Computed values

Task: estimate the rev-vdW-DF2 result for Nb3MoSe8 in Pmm2 (-3% biaxial strain in the (010) plane).
Answer: average in-plane stress (tensile positive) -5.635 GPa

Task: estimate the GW (G0W0@PBE) result for cubic STO (+1% biaxial strain in the (001) plane).
Answer: calculated band gap 3.12 eV
In experiments on unstrained SrTiO3 (perovskite, Pm-3m), the band gap is 3.25 eV (ellipsometry).

Task: estimate the GGA-PBE result for silicon dioxide (SiO2) in I4_1/amd, No. 141.
Answer: cell volume per atom 8.9 Å³/atom
As measured, SiO2 (P3121) has a volume of 12.62 Å³/atom (diffraction).

Task: estimate the GGA-PBE result for lanthanum lutetium oxide (LaLuO3) in P3m1, No. 156 (+4.5% shear strain between [0001] and [1-100]) (remark: without LO-TO splitting).
Answer: highest optical phonon frequency at Γ 515 1/cm

Task: estimate the r2SCAN+rVV10 result for ReSe4Ti in P-6m2, No. 187 (remark: doubtful: it includes the strain energy of another functional's geometry).
Answer: ΔEf -0.67 eV atom⁻¹

Task: estimate the GGA-PBE result for tetragonal PbTiO3 in P4mm (+1.6% biaxial strain in the (001) plane) (remark: doubtful: it relaxed to a cell whose proportions differ from the given one's by over 8%; without LO-TO splitting).
Answer: highest optical phonon frequency at Γ 748 1/cm
In experiments on unstrained PbTiO3 (tetragonal perovskite, P4mm), the highest zone-centre phonon is 626.8 cm⁻¹ (ceramic, 300 K, unpolarised Raman).

Task: estimate the revPBE result for fcc scandium.
Answer: calculated band gap 0.00 eV
Experimentally, Sc (P63/mmc) has a band gap of 0 eV (a metal, no gap).

Q: What does DFT-LDA give for rock-salt YS in Fm-3m?
A: The C44 is 25.19 GPa, the Poisson's ratio (Voigt–Reuss–Hill average) is 0.302, the longitudinal sound velocity vl (polycrystalline) is 5.995 km s⁻¹, the polycrystalline shear wave velocity is 3.191 km s⁻¹ and the Debye temperature from elastic constants is 393.0 K.
In the lab, it shows a C44 of 30 GPa, a Poisson's ratio of 0.284 (single crystal, isotropic average of ultrasonic single-crystal elastic constants), a longitudinal speed of sound of 5794 m/s (NaCl type, polycrystal), a transverse speed of sound of 3181 m/s (NaCl type, polycrystal) and a Debye temperature of 370 K (from elastic constants, calculated from measured sound velocities, sound velocity).

Q: What does GGA-PBEsol give for Mg2SSe in P-4m2, No. 115?
A: The cell volume per atom is 24.3 Å³/atom.

Task: estimate the MACE-MPA-0 (machine-learned potential) result for L12 TiPt3 in Pm-3m.
Answer: bulk modulus 251 GPa

Task: estimate the PBE+D3(BJ) result for VS2 in P-3m1.
Answer: DOS within ~0.2 eV of EF 0.687 states/eV per atom and Fermi-surface average of vF 3.398 10⁵ m/s

Task: estimate the GGA-PBE result for CdSe2Zn in R3m, No. 160.
Answer: density 5.222 g/cm^3, mean nearest-neighbor separation 2.536 Å, unit cell dimension a 4.214 Å, cell parameter along the c axis 20.82 Å and average distance from the Se site to its 4 nearest neighbors 2.591 Å

Q: What does r²SCAN give for SnSi7C4 in P3m1?
A: The DOS within ~0.4 eV of EF is 0.190 states/eV per atom.

Q: What does GGA-PBE give for C2NbTa in P-6, No. 174 (at 2 GPa)?
A: The volume strain εV is -0.792 %.

Task: estimate the HSEsol result for MoSe6Te2W3 in Pm, No. 6.
Answer: calculated min. direct gap 1.448 eV

Task: estimate the HSE result for Cu2O4Si in I-42m, No. 121 (remark: not the ground state).
Answer: highest spin magnetic moment among all atomic sites 0.769 Bohr magnetons